Simulation summary

## rhombohedral EuTiN₂ (space group No. 166)
r²SCAN results
volume per atom: 12.2 Å3/atom

## orthorhombic stannous fluoride (space group No. 43)
r²SCAN results
volume per atom: 18.6 Å3/atom
measured: SnF2 (P212121): volume = 18.11 Å³/atom (diffraction)

## orthorhombic Li₂(NH₂)Br (space group No. 59)
HSE06+D3 results
volume per atom: 11.9 Å3/atom

## trigonal HgZrTeO₆ (space group No. 149)
r²SCAN results
volume per atom: 13.6 Å3/atom

## orthorhombic Ga₄Al₆Sn (space group No. 71)
DFT-LDA results
volume per atom: 17.4 Å3/atom

## rhombohedral Li₁₃Pb₃ (space group No. 166)
r²SCAN results
volume per atom: 18.7 Å3/atom

## cubic LaPtSb (space group No. 216)
r²SCAN results
volume per atom: 26.6 Å3/atom

## tetragonal CsK₅O₂I₂ (space group No. 123)
r²SCAN+rVV10 results
volume per atom: 31.0 Å3/atom

## Cs2Hg3Se4 (space group C222)
r²SCAN+rVV10 results
volume per atom: 31.8 Å3/atom

## monoclinic KVMo₂O₉ (space group No. 8)
r²SCAN results
volume per atom: 14.0 Å3/atom

## trigonal Li₂HfP₂ (space group No. 164)
r²SCAN+rVV10 results
volume per atom: 16.6 Å3/atom

## trigonal boron trioxide (space group No. 145)
r²SCAN results
volume per atom: 7.3 Å3/atom
measured: B2O3 (P3121): volume = 9.05 Å³/atom (diffraction)

## alpha-platinum dioxide (space group No. 164)
r²SCAN+D4 results
volume per atom: 11.6 Å3/atom

## Ca2AuIn (space group P4/mmm)
GGA-PBE results
volume per atom: 26.5 Å3/atom

## hexagonal Cs₂Ni₃S₄ (space group No. 194)
r²SCAN results
volume per atom: 25.1 Å3/atom

## AgPaO3 (space group R-3c)
r²SCAN results
volume per atom: 14.8 Å3/atom